First-principles data

Compound & Space group & Method & Lattice parameter a [Å] & b [Å] & Cell length c [Å] & Volumetric mass density [g cm⁻³] & Nearest-neighbor distance averaged over all atoms [Å] & observed \\
\hline
C8H21NO4S & P-1, triclinic & rVV10 & 8.016 & 8.392 & 9.582 & 1.342 & 1.132 & a = 8.128, b = 8.4, c = 9.856 Å (single crystal, 295 K, single-crystal X-ray diffraction, on the paper's own axes) \\